Calculated properties

Crystal & Space group & System & Theory & Remark & Result & expt. \\
\hline
KLaTi$_{2}$O$_{6}$ & P4/mmm, tetragonal & - & r²SCAN & doubtful & harmonic mean of the directional hole effective masses 1.181 mₑ & - \\
ordered Sn$_{0.4}$Si$_{0.6}$ & Imm2, orthorhombic & on the lattice of Ge2Si3 & LAK & - & DOS near E$_{F}$ (about ±0.2 eV) 0.066 states/eV per atom & - \\
beta-NaS & P63/mmc & +3% biaxial strain in the (11-20) plane & PBE+D3 & - & average volume per atom 23.0 A^3/atom & unstrained NaS (R-3m): volume = 26.23 Å³/atom (diffraction) \\
In$_{2}$AgSn & P-3m1, trigonal & - & GGA-PBE & - & theoretical density 7.619 g cm⁻³; mean NN distance 3.100 Å; cell parameter a 3.348 Å; c 10.24 Å; avg. NN distance at the Ag site (6 neighbors) 3.017 Å & - \\
beta-silicon nitride & P6$_{3}$/m, hexagonal & - & SCAN & - & average volume per atom 10.3 A^3/atom & volume = 10.39 Å³/atom (150 K, diffraction) \\
IrGe & Pnma & -1% biaxial strain in the (001) plane & DFT-LDA & - & DOS near E$_{F}$ (about ±0.2 eV) 0.535 states/eV per atom & - \\
GaB5N6 & P-62m & - & rev-vdW-DF2 & - & average volume per atom 9.6 A^3/atom & - \\
ThIrZn & P-62m, hexagonal & - & MACE-MPA-0 (machine-learned potential) & without LO-TO splitting & highest Γ-point phonon frequency 156 cm⁻¹ & - \\
KYTi$_{2}$O$_{6}$ & P4/mmm, tetragonal & at 6 GPa & GGA-PBE & doubtful & average electron effective mass 0.57 mₑ & - \\
LiSbTi2S6 & R3 & - & r²SCAN & doubtful & harmonic mean of the directional hole effective masses 1.201 mₑ & - \\
GeSi3O8 & Immm & - & GGA-PBE & - & average volume per atom 8.6 A^3/atom & - \\
β-WB & Cmcm & - & GGA-PBEsol & - & DOS near E$_{F}$ (about ±0.2 eV) 0.402 states/eV per atom; ⟨v$_{F}$⟩ 6.643 10⁵ m/s & - \\
AlBP$_{2}$ & R3m, rhombohedral & - & MACE-MPA-0 (machine-learned potential) & - & formation enthalpy -0.18 eV atom⁻¹ & - \\
platinum digermanide & Pnnm, orthorhombic & - & GGA-PBEsol & - & DOS near E$_{F}$ (about ±0.4 eV) 0.353 states/eV per atom & - \\
CdZn2 & P6/mmm & - & PET-OMAD-S (machine-learned potential) & - & C$_{11}$ 93.57 GPa; C$_{12}$ 75.59 GPa; C$_{13}$ 54.00 GPa; C$_{33}$ 66.06 GPa; C$_{44}$ -14.79 GPa & - \\
molybdenum ditelluride & - & 2D sheet & rSCAN & - & WF 4.70 eV & - \\
Y$_{2}$CdSe$_{4}$ & P-6m2, hexagonal & at 1.5 GPa & HSE & - & theoretical minimum direct energy gap 1.757 eV & - \\
Ti$_{5}$SiN$_{8}$ & F-43m, cubic & -1% biaxial strain in the (001) plane & mBJ & - & average electron effective mass 0.43 mₑ & - \\
ZrTiO4 & I41/amd & - & DFT-LDA & - & harmonic mean of the directional hole effective masses 3.073 mₑ & - \\
BaCu$_{2}$Se$_{2}$ & I4/mmm, tetragonal & - & r²SCAN & - & average volume per atom 21.7 A^3/atom & volume = 21.52 Å³/atom (diffraction) \\
FeRhPtAl & Pmmm, orthorhombic & +2% uniaxial strain along [010] & GGA-PBEsol & - & average volume per atom 13.6 A^3/atom & - \\
PrTiO2S & P4/mmm & - & GGA-PBE & not the ground state & formation enthalpy -2.53 eV atom⁻¹ & - \\
TiIrO4 & Pmmm & +2% uniaxial strain along [010], other dimensions held & GGA-PBE & - & mean NN distance 1.995 Å; d$_{min}$(O–first shell) 1.988 Å; largest O–ligand distance in the first coordination shell 2.019 Å & - \\
ordered Hg$_{0.5}$Zn$_{0.5}$S & Cm, monoclinic & -1.5% biaxial strain in the (010) plane & r²SCAN & - & largest S–ligand distance in the first coordination shell 2.548 Å; strain perpendicular to the (010) plane 1.641 % & - \\
YCo$_{9}$Si$_{2}$ & I4$_{1}$/amd, tetragonal & - & GGA-PBE & - & largest single-site spin moment (m$_{max}$) 1.120 Bohr magnetons & - \\
GeSi4 & Cm & +1% biaxial strain in the (100) plane, other dimensions held & GGA-PBE & - & mean NN distance 2.392 Å; d$_{min}$(Ge–first shell) 2.432 Å; largest Ge–ligand distance in the first coordination shell 2.451 Å & - \\
Mo$_{6}$NiSe$_{8}$ & R-3, rhombohedral & - & MACE-MPA-0 (machine-learned potential) & - & formation enthalpy -0.42 eV atom⁻¹ & - \\
Pb4HgSe5 & I4/mmm & - & PET-OMat-S (machine-learned potential) & - & average volume per atom 29.0 A^3/atom & - \\
Zr$_{4}$Al$_{3}$ & P6/mmm, hexagonal & -1.2% biaxial strain in the (0001) plane & r²SCAN & - & cell parameter a 5.374 Å; c 5.421 Å; theoretical density 5.461 g cm⁻³; mean NN distance 2.779 Å; d$_{min}$(Zr–first shell) 2.595 Å; largest Zr–ligand distance in the first coordination shell 3.363 Å & unstrained Zr4Al3 (P6/mmm): density = 5.372 g/cm³ (X-ray density); unstrained Zr4Al3 (Z, P6/mmm): a = 5.433, c = 5.39 Å \\
Li$_{6}$GeWS$_{8}$ & P-42m, tetragonal & - & PET-MAD-S 1.6 (machine-learned potential) & - & C$_{11}$ 25.32 GPa; C$_{12}$ 2.77 GPa; C$_{13}$ 2.55 GPa; C$_{33}$ 25.32 GPa; C$_{44}$ 1.97 GPa & - \\
yttrium chromite & R-3c, rhombohedral & - & GGA-PBE & - & formation enthalpy -2.77 eV atom⁻¹ & - \\
sodium chromite & C2/m, monoclinic & -3% biaxial strain in the (001) plane & MACE-MPA-0 (machine-learned potential) & doubtful & average volume per atom 10.4 A^3/atom & - \\